Calculated properties

## CuGeF6 in P-1, no. 2
r²SCAN+rVV10 results
remark: doubtful
conduction-band effective mass: 4.67 m0

## SrZnO2 in R-3m, no. 166
GGA-PBEsol results
conduction-band effective mass: 0.52 m0

## Cd2SnO4 in C2/m, no. 12
HISS results
conduction-band effective mass: 0.25 m0
experiment: Cd2SnO4 (alloy, Fd-3m): electron mass = 0.33 m_e (film, conductivity)

## Na2Al2Po3Te in Fmm2, no. 42
GGA-PBEsol results
conduction-band effective mass: 0.25 m0

## RbSnP in R3m, no. 160
GGA-PBEsol results
conduction-band effective mass: 0.13 m0

## MgCd2ZnO4 in Imma, no. 74
LDA results
remark: doubtful: the gap is so narrow that the bands may be inverted
conduction-band effective mass: 0.16 m0

## MgWO4 in C2/c, no. 15
rVV10 results
conduction-band effective mass: 2.19 m0

## Na2AgI3 in Immm, no. 71
r²SCAN results
conduction-band effective mass: 0.28 m0

## CaZnO2 in Pnma
LDA results
conduction-band effective mass: 0.34 m0

## Ba3PCl3 in Pm-3m, no. 221
r²SCAN results
conduction-band effective mass: 0.45 m0

## Cs2Ge2BrCl5 in Cm, no. 8
r²SCAN+rVV10 results
conduction-band effective mass: 0.84 m0

## NaScOsH6 in F-43m, no. 216
HSE results
conduction-band effective mass: 0.93 m0

## TlHBr2 in I4/mcm, no. 140
r²SCAN results
conduction-band effective mass: 0.31 m0

## AuTlI2Br2 in C2/c, no. 15
rVV10 results
remark: doubtful: the gap is so narrow that the bands may be inverted
conduction-band effective mass: 0.49 m0

## Ba2LuVO6 in Fm-3m
mBJ results
conduction-band effective mass: 1.38 m0

## NaScTiPbO6 in R3, no. 146
r²SCAN+rVV10 results
conduction-band effective mass: 1.02 m0

## TaAsO5 in P4/nmm, no. 129
GGA-PBEsol results
conduction-band effective mass: 0.79 m0

## NaBeN in P63/mmc, no. 194
r²SCAN results
conduction-band effective mass: 0.32 m0

## Sr6ZrO8 in Fm-3m
SCAN+rVV10 results
conduction-band effective mass: 0.53 m0

## Ba2WMoO8 in I-4
GGA-PBEsol results
conduction-band effective mass: 1.88 m0

## KNaCdTe2 in I-4m2, no. 119
r²SCAN+D3(BJ) results
conduction-band effective mass: 0.18 m0

## CsRbPtH2 in R3m, no. 160
GGA-PBEsol results
conduction-band effective mass: 0.69 m0

## Cd3HgSe2STe in Cm, no. 8
r²SCAN+D3(BJ)-ATM results
conduction-band effective mass: 0.07 m0

## GaAl2BN4 in Pm, no. 6
LDA results
conduction-band effective mass: 0.41 m0

## BaSrAsI in R3m, no. 160
HISS results
conduction-band effective mass: 0.43 m0

## LiSnNO in R3m, no. 160
SCAN+rVV10 results
conduction-band effective mass: 0.19 m0

## NaICl6 in R-3, no. 148
r²SCAN results
conduction-band effective mass: 2.77 m0

## KCaI3 in R-3, no. 148
r²SCAN+rVV10 results
remark: doubtful
conduction-band effective mass: 0.32 m0

## Zn3BiClI2 in Pm, no. 6
r²SCAN results
conduction-band effective mass: 0.12 m0

## ScAl4P5 in I-4, no. 82
HLE17 results
remark: doubtful
conduction-band effective mass: 1.39 m0

## KNaAu2Se2 in Amm2, no. 38
GGA-PBEsol results
conduction-band effective mass: 0.34 m0

## InGaAl3P5 in R3m, no. 160
r²SCAN+D3(BJ) results
conduction-band effective mass: 0.36 m0